Computed values

SevenNet-l3i5 (machine-learned potential) predicts that Ni2RhSc3Ge3 in No. 38 (remark: without LO-TO splitting) has a maximum zone-center phonon frequency (no LO-TO splitting) of 262 1/cm.
PET-OMat-S (machine-learned potential) predicts that InNi2 in No. 164 has a cell volume per atom of 13.9 A^3/atom. In the lab, InNi2 (P63/mmc) shows a volume of 13.56 Å³/atom (diffraction).
GGA-PBEsol predicts that Fe2ZrSb in No. 194 (remark: not the ground state) has a DOS near EF (about ±0.2 eV) of 0.876 states/eV per atom, a spin polarization around the Fermi energy of -22.63 %, a G_Hill of 74.98 GPa, a modulus of elasticity (Hill average) of 193.8 GPa, a single-crystal elastic constant C11 of 269.1 GPa and a single-crystal elastic constant C12 of 111.2 GPa.
r²SCAN gives Sn2Ge2SeSTe2 in No. 6 (under 3 GPa pressure) a cell volume per atom of 25.5 A^3/atom.
HSE06 predicts that CsGeO6Cl in No. 149 ([11-20] axis strained uniaxially by -1.6%) has a theoretical E_gap of 4.26 eV.
PBEsol+DMFT predicts that BiNb2O6 in No. 12 has a maximum long-time d-shell magnetic moment in the paramagnetic phase of 0.286 μB, a maximum instantaneous local moment of a d shell of 1.413 μB and an effective mass enhancement of 1.393.
r²SCAN predicts that GaAlAg2Se4 in No. 82 (biaxially strained by -1.6% in the (001) plane) has a theoretical Eg (direct) of 1.291 eV.
HSE06 gives UAgGa in P63/mmc a magnetization M of 1.05 μB per atom.
r²SCAN+D3(BJ) gives Bi7SbSe12 in No. 6 (at the lattice parameters of Bi7SbS12) (remark: doubtful) an electron band mass of 0.28 mₑ.
HSE06 gives delafossite CuScO2 in No. 166 (biaxially strained by +3% in the (11-20) plane) a unit-cell parameter a of 3.287 angstrom, a c-axis lattice parameter of 17.62 angstrom, a mass density of 4.356 g/cm³, an average nearest-neighbor distance of 1.947 angstrom, a smallest first-neighbour distance of oxygen of 1.885 angstrom and a largest O–ligand distance in the first coordination shell of 1.885 angstrom. As measured, unstrained CuScO2 (3-layer polytype, R-3m) has a = 3.216, c = 17.089 Å (diffraction).
vdW-DF predicts that SnCsH in No. 11 has a theoretical Eg (direct) of 0.650 eV.
PET-OMat-S+D3(BJ) (machine-learned potential) predicts that C3H9In in No. 86 (under 3 GPa pressure) (remark: without LO-TO splitting) has a maximum zone-center phonon frequency (no LO-TO splitting) of 3139 1/cm.
rVV10 predicts that CuPt5 in No. 65 (at the lattice parameters of Pt5Au) has a theoretical E_gap of 0.00 eV.
B1WC gives Cd5BeTe6 in No. 156 a theoretical E_gap of 1.66 eV.
PBEsol+DMFT gives CrBiBr6 in No. 5 a maximum long-time d-shell magnetic moment in the paramagnetic phase of 3.136 μB and a maximum instantaneous local moment of a d shell of 3.305 μB.
SevenNet-l3i5 (machine-learned potential) predicts that Cd4Rb3CsO2S4 in No. 1 has a G_Hill of 11.71 GPa, a modulus of elasticity (Hill average) of 30.11 GPa, a Poisson's ratio (Hill) of 0.285, a vL (polycrystal) of 2.981 km/s, a polycrystalline transverse sound velocity of 1.635 km/s and an elastic-constant Debye temperature TD of 180.8 K.
PET-MAD-S 1.6 (machine-learned potential) gives Ta5Pb in Cmmm a K0 of 161 GPa.
r²SCAN gives BaSr2Ti3O9 in P-3m1 (+1.6% biaxial strain in the (0001) plane) an electron band mass of 0.63 mₑ.
GGA-PBEsol gives SrBi2TiO6 in R3 (at 12 GPa) a mh* (harmonic average over directions) of 2.564 mₑ.
RS-DDH gives Pb2Ba7Li2P12O40 in No. 2 a theoretical E_gap of 7.56 eV.
r²SCAN predicts that Ti3ZrBi2P2 in P-6m2 (at 2.5 GPa) has a cell volume per atom of 19.2 A^3/atom.
HISS gives In2CS in No. 115 an electron band mass of 0.27 mₑ.
r²SCAN predicts that VAu4 in C2/m (+3.6% shear strain between [010] and [100]) (remark: doubtful: the result may have an error that comes from the set-up or the analysis) has a highest spin magnetic moment among all atomic sites of 2.424 μB. When unstrained VAu4 (I4/m) is measured, the ordered moment is 1 μB (for V, pulsed-field magnetization).
HSE06 gives La8Pt2Se2TeS3 in C2/m a theoretical E_gap of 0.00 eV.
r²SCAN gives RhVTi in No. 13 (biaxially strained by +1.5% in the (001) plane) a cell volume per atom of 14.6 A^3/atom.
HSE06 predicts that wurtzite-stannite ZnCu2GeS4 in No. 31 ([010] axis strained uniaxially by +1.6%) has a theoretical E_gap of 1.83 eV. In experiments on unstrained ZnCu2GeS4 (wurtz-stannite, Pmn21), the band gap is 2.25 eV (direct).
GGA-PBEsol gives Pd2AgSn6 in C2/m a DOS near EF (about ±0.2 eV) of 0.365 states/eV per atom.
PET-OMat-S+D3(BJ) (machine-learned potential) gives TlGaSSe in P3m1 (+0.75% uniaxial strain along [1-100]) an E_strain of 0.246 meV/atom and a uniaxial tensile stress (negative in compression) of 0.418 GPa.
SG4 gives In6SnNi2Pd in No. 6 a theoretical E_gap of 0.00 eV.
rMS-RPBEl gives CsCl-type YAs in Pm-3m an E_f of -1.11 eV atom⁻¹. Experiment gives YAs (NaCl structure, Fm-3m) a formation enthalpy of -77.4 kcal/mol.
HSE06+D3(BJ) gives CH3Br in P21/c (on the lattice of CH3Cl) an electron band mass of 2.16 mₑ.
r²SCAN predicts that MoNb7 in No. 123 has a cell volume per atom of 17.7 A^3/atom.